Computed values

* rhombohedral TiNbCSi (No. 160), at 5 GPa: DFT (PBE) atomic volume 13.3 Å3/atom
* ZrTiMo4N6 (P-3m1), +0.75% biaxial strain in the (0001) plane: DFT (PBEsol) N(E) within ~0.4 eV of EF 0.375 states/eV per atom, strain energy 2.171 meV atom⁻¹, mean in-plane normal stress in the tension-positive convention 4.663 GPa
* Cd2HgS2Se (P3m1): DFT-LDA heat of formation -0.51 eV/atom
* IrPdSi2 (Pmc21): PET-OMat-S (machine-learned potential) bulk modulus 177 GPa
* monoclinic La2YLuO6 (No. 6): revPBE me* 0.65 mₑ
* tetragonal AlPt2 (No. 139): DFT (PBEsol) N(E) within ~0.2 eV of EF 0.372 states/eV per atom
* rhombohedral Rb3Au3Sb2 (No. 166), -0.75% uniaxial strain along [0001]: DFT (PBE) (remark: doubtful) me* 0.38 mₑ
* orthorhombic Zn3S2Se (No. 21), -2.4% uniaxial strain along [010]: Stillinger-Weber (force field) (remark: doubtful: it relaxed to a cell whose proportions differ from the given one's by over 8%) strain energy 1.745 meV atom⁻¹, σ (uniaxial, tension positive) -1.355 GPa
* Zr2PtS3Se3, two-dimensional crystal: DFT (PBE) theoretical lowest direct bandgap 0.748 eV
* orthorhombic GeSiCSn (No. 25): PET-OMAD-S (machine-learned potential) heat of formation 0.42 eV/atom
* trigonal BeZnS2 (No. 156), +3% biaxial strain in the (0001) plane: MACE-MPA-0 (machine-learned potential) atomic volume 18.2 Å3/atom
* trigonal InGaN2 (No. 156), -0.75% biaxial strain in the (0001) plane: DFT-LDA lattice constant a 3.299 Å, c-axis length 5.485 Å, density ρ 6.826 g/cm^3, mean nearest-neighbor separation 1.971 Å, minimum first-shell distance around In 2.081 Å, distance from In to its farthest first-shell neighbor 2.149 Å
* trigonal CdHgAsCl (No. 156): DFT (PBE) heat of formation -0.28 eV/atom
* cubic TiGe (No. 225), on the lattice of ZrGe: DFT-LDA N(E) within ~0.2 eV of EF 0.371 states/eV per atom, Fermi-surface average of vF 3.253 10⁵ m/s, arithmetic mean of the Voigt and Reuss shear moduli 22.89 GPa, VRH-averaged elastic modulus E 60.87 GPa, C11 129.6 GPa, C12 24.67 GPa
* trigonal In2PAs (No. 156): MACE-MPA-0 (machine-learned potential) atomic volume 28.1 Å3/atom
* tetragonal NaBiZr2O6 (No. 123): DFT (PBEsol) (remark: doubtful) reciprocal of the direction-averaged inverse hole effective mass 1.657 mₑ
* tetragonal Pb3Se2Te (No. 139): DFT (PBEsol) atomic volume 30.2 Å3/atom
* rhombohedral In2B5P7 (No. 160): PET-OMAD-S (machine-learned potential) heat of formation -0.12 eV/atom
* rhombohedral MgCdS2 (No. 160): DFT (PBEsol) (remark: without LO-TO splitting) highest optical phonon frequency at Γ 335 1/cm
* monoclinic Ga3AlP4 (No. 8), +3% biaxial strain in the (001) plane: MACE-MPA-0 (machine-learned potential) strain energy 16.85 meV atom⁻¹, mean in-plane normal stress in the tension-positive convention 4.176 GPa
* α-CdIn2Se4, -2.4% uniaxial strain along [100]: DFT (PBEsol) (remark: without LO-TO splitting) highest optical phonon frequency at Γ 212 1/cm
* orthorhombic SiGe3O8 (No. 71), -3% biaxial strain in the (001) plane: rigid-ion Morse (force field) atomic volume 8.8 Å3/atom
* YSc6InN8 (Pmm2): DFT (PBE) lattice constant a 3.249 Å, b 4.608 Å, c-axis length 12.98 Å, density ρ 5.004 g/cm^3, mean nearest-neighbor separation 2.256 Å, minimum first-shell distance around Sc 2.219 Å
* cubic Cd3Sb2 (No. 224): PET-OMat-S (machine-learned potential) longitudinal sound speed in the polycrystalline material 2.683 km/s, isotropic aggregate VS 0.640 km/s, Debye temperature from elastic constants 68.34 K
* monoclinic Ga7AlP3As5 (No. 8): r2SCAN meta-GGA (remark: doubtful: it includes the strain energy of another functional's geometry) heat of formation -0.49 eV/atom
* calcite-type SrCO3 (No. 167): r2SCAN meta-GGA lattice constant a 5.221 Å, c-axis length 18.39 Å, density ρ 3.389 g/cm^3, mean nearest-neighbor separation 1.538 Å, minimum first-shell distance around C 1.292 Å, distance from C to its farthest first-shell neighbor 1.292 Å; vs lab value: SrCO3 (strontianite, Pnma): density = 3.72 g/cm³ (298 K)
* CuGaSSe (Cc): DFT (PBE) reciprocal of the direction-averaged inverse hole effective mass 0.252 mₑ
* HfP2S6 (Fdd2), -0.5% biaxial strain in the (001) plane: DFT (PBEsol) theoretical energy gap 2.29 eV
* rhombohedral InGaZnO4 (No. 160), -1.2% uniaxial strain along [0001]: DFT (PBEsol) theoretical lowest direct bandgap 1.189 eV; vs lab value: unstrained InGaZnO4 (R-3m): band gap = 3.27 eV (powder, optical gap)
* trigonal TiCrSe2 (No. 164), on the lattice of TiCrS2: DFT (PBE) (remark: doubtful) N(E) within ~0.2 eV of EF 0.749 states/eV per atom
* Sr2WTeO8 (I-4): r2SCAN meta-GGA heat of formation -2.43 eV/atom
* rhombohedral Li7Ag2N3 (No. 166): DFT (PBE) bulk modulus 63 GPa